Computed values

Measurements on Xe (fcc, Fm-3m) at ambient pressure find a density of 3.78 g/cm³ (4 K). According to HSE06+D3, cubic xenon (Xe) (space group Im-3m) (at 4.5 GPa) has a lattice constant a of 4.398 Å, a density of 5.124 g/cm³, a mean distance to the nearest neighbour of 3.809 Å, a shortest distance from Xe to its first shell of neighbours of 3.809 Å, a longest distance from Xe to its first shell of neighbours of 3.809 Å and a change in volume of -41.59 %.

According to PBEsol, cubic V2MoFe (space group Fm-3m) has a Poisson's ratio (Hill average) of 0.296, a longitudinal speed of sound in a polycrystal of 6.963 km/s, a transverse speed of sound in a polycrystal of 3.745 km/s and an elastic Debye temperature of 534.7 K.

According to r²SCAN, triclinic KSeO4 (space group P-1) has a volume of 17 Å³ per atom.

In experiments on unstrained BaO (rock-salt, Fm-3m), the refractive index is 1.98 (at 589 nm). At the TASK level, NiAs-type barium oxide (-1.6% biaxial strain in the (11-20) plane) shows an onset of strong absorption (10 per μm) of 5.250 eV, a reflectance at 589 nm of 10.22 %, a refractive index at 589 nm of 1.940, an extinction coefficient at 589 nm of 0.000, a refractive index at 193 nm of 2.323 and an extinction coefficient at 193 nm of 0.597.

At the BEEF-vdW level, monoclinic Zr3Ta5N6 (space group C2/m) shows a volume of 13 Å³ per atom.

At the PBEsol level, orthorhombic ordered CsMgZn3As1.5P1.5 (space group Fmm2) (Fmm2 order with 57% unlike pairs) (remark: doubtful: the gap is so narrow that the bands may be inverted) shows a hole mass (harmonic mean over directions) of 0.284 m_e.

According to r²SCAN, tetragonal Ir2CoNiAl4 (space group P4mm) has a bulk modulus of 208 GPa.

At the PBEsol level, tetragonal AgIn8 (space group I4/mmm) shows a volume of 24 Å³ per atom.

In experiments on C3H6N2S (P21/c), a = 5.898 Å (single crystal, 120 K, single-crystal X-ray diffraction, on the paper's own axes). According to r²SCAN+D3(BJ), monoclinic C3H6N2S (space group P21/c) (at 2 GPa) has a lattice constant a of 5.627 Å, a lattice constant b of 14.07 Å, a lattice constant c of 10.68 Å, a density of 1.702 g/cm³, a mean distance to the nearest neighbour of 1.162 Å and a shortest distance from C to its first shell of neighbours of 1.087 Å.

At the r²SCAN level, Cu2SiSe3 (space group P21/c) (+1.5% biaxial strain in the (001) plane, other dimensions held) shows a calculated band gap of 1.1 eV.

According to r²SCAN, trigonal Sn7Si2C3 (space group P3m1) (at 6 GPa) has a volume of 20 Å³ per atom.

At the PET-OMAD-S (machine-learned potential) level, Ta8Zn (space group I4/mmm) shows an elastic constant C44 of 66.62 GPa and a Poisson's ratio (Hill average) of 0.399.